First-principles data

Crystal & Symmetry & System & Functional & Calculated lowest direct bandgap [eV] & lab value \\
\hline
Mg4S2SeTe & P3m1, trigonal & - & GW (G0W0@PBE) & 2.602 & - \\
ordered In0.5Ga0.5S & - & 2D sheet & GLLB-SC & 3.437 & - \\
Sn2GeSiO8 & C2/m, monoclinic & - & GW (G0W0@PBE) & 3.640 & - \\
MgSiO3 & R32, rhombohedral & +1.2% axial strain in the [1-100] direction & r2SCAN & 5.818 & unstrained MgSiO3 (enstatite, Pbca): band gap = 8.8 eV (300 K, normal-incidence specular reflectance) \\
WMoS2Se2 & - & sheet, +1.5% biaxial strain in its plane & optB86b-vdW & 1.375 & - \\
cadmium tin oxide (CdSnO3) & Pnma, orthorhombic & - & mBJ & 2.267 & optical gap = 3.0 eV (at an unstated temperature) \\
cubic CaZrO3 & - & input structure: Cmmm, No. 65 & WC & 3.580 & - \\
GeC & R3m & - & HSE06 & 4.341 & - \\
tetragonal perovskite PbTiO3 & - & (110)-plane biaxial strain: +2%, cell clamped out of plane & GW (G0W0@PBE) & 3.986 & - \\
PbTiO2Te & P4mm, tetragonal & - & WC & 0.748 & - \\
indium aluminum arsenide (In2AlAs3) & Pm, monoclinic & - & PBE & 0.268 & - \\
HfSSe & - & sheet, +3.2% uniaxial strain along a shortest lattice vector & HSE06@PBE & 2.335 & - \\
Sc3InAl3N7 & I4mm & - & PBEsol & 0.286 & - \\
CaZnCl4 & - & sheet, +3% biaxial strain in its plane & HSE06@PBE & 5.502 & - \\
copper oxide (Cu2O) & Pn-3m, cubic & +4.5% strain along [110], no Poisson relaxation & GW (G0W0@PBE) & 1.167 & unstrained Cu2O (Pn-3m): band gap = 2.17 eV (300 K, direct) \\
SnS2 & Fd-3m & +1% uniaxial strain along [110] & HSEsol & 2.056 & unstrained SnS2 (P-3m1): smallest direct gap = 2.88 eV (optical measurement) \\
Ge2SiN4 & Cc, monoclinic & (001) plane strained biaxially by -1.2% & HSE06@PBE & 4.408 & - \\
barium yttrium gallium sulfide (Ba2YGaS5) & Cmc21, orthorhombic & (010) plane strained biaxially by -1% & HSE06 & 2.798 & - \\
delafossite AgInO2 & R-3m & -1.2% biaxial strain in the (10-10) plane & HSE06+D4 & 2.673 & unstrained AgInO2 (3-layer polytype, R-3m): smallest direct gap = 3.0 eV (powder, diffuse reflectance) \\
scandium gallium oxide (ScGaO3) & R32, rhombohedral & (0001) plane strained biaxially by +2.4% & r2SCAN & 4.062 & - \\
ordered SnS0.6Se1.4 & Cm, monoclinic & strained +3.6% in shear between [010] and [100] & HSE06@PBE & 1.433 & - \\
Al2B2N3As & Pmm2 & - & PBE & 1.411 & - \\
Ag2PbPI & P3m1, trigonal & - & LDA & 0.610 & - \\
SnO2 & P6222 & - & PBEsol & 1.994 & SnO2 (tetragonal, P42/mnm): band gap = 3.6 eV \\
rubidium silver telluride (Rb5AgTe3) & P-62m, hexagonal & P = 2 GPa & GLLB-SC & 3.427 & - \\
potassium lithium palladium bromide (KLiPdBr4) & Pmmm, orthorhombic & - & HSE06@PBE & 2.259 & - \\
CaTa2O6 & P42/mnm & - & HSE06@PBE & 4.487 & - \\
ordered In0.25Al0.75N & Cm, monoclinic & +0.5% axial strain in the [001] direction & HSE06@PBE & 3.459 & - \\
ZrTiSi2O8 & P1, triclinic & - & PBEsol & 4.199 & - \\
potassium scandium titanium oxide (KScTi2O6) & P4/mmm, tetragonal & - & HSE06 & 3.344 & - \\
K2CaC2O6 & R-3m, rhombohedral & (0001) plane strained biaxially by +3% & PBEsol+D3 & 4.156 & - \\
LaSc2BO6 & R32, rhombohedral & - & PBE & 3.607 & - \\